r²SCAN run on AgAlO2 (P31m) finished: G-modulus = 33 GPa, modulus of elasticity = 86 GPa
r²SCAN run on monoclinic LaTiTaN4 (#14) finished: E_form = -1.54 eV/atom
r2SCAN+U run on monoclinic LuTiO3 (#9) finished: density = 7.36 g/cm3, E_hull (compound itself excluded from the hull) = 21 meV/atom
r2SCAN+U run on spinel ZnFe2O4 (Fd-3m) finished: volume = 10.8 Å³/atom; vs observed: volume = 10.74 Å³/atom (diffraction)
r²SCAN run on cubic FeAgAl2 (#225) finished: magnetic moment = 0.00 μ_B/atom
r2SCAN+rVV10 run on tetragonal Ba2Mn2Zn2As2Te3 (#119) finished: volume = 27.3 Å³/atom
r2SCAN+U run on rhombohedral Sr3MnAsF5 (#166) finished: volume = 18.4 Å³/atom
G₀W₀@r2SCAN, before the exciton run on orthorhombic SnNbO3F (#33) finished: calculated Eg (G0W0, no excitonic correction) = 4.18 eV
r²SCAN run on rhombohedral ZnAlN (#160), spin-paired calculation finished: volume = 12.4 Å³/atom
G₀W₀@r2SCAN, before the exciton run on monoclinic Tl2Ge2S5 (#15) finished: calculated Eg (G0W0, no excitonic correction) = 3.50 eV
r2SCAN+rVV10 run on trigonal AgZn3ScSe5 (#156) finished: density = 5.58 g/cm3, E_hull (compound itself excluded from the hull) = 6 meV/atom, cohesive energy Ec = 3.60 eV/atom
r²SCAN run on FeNi3Ge3As (Pm) finished: volume = 13.4 Å³/atom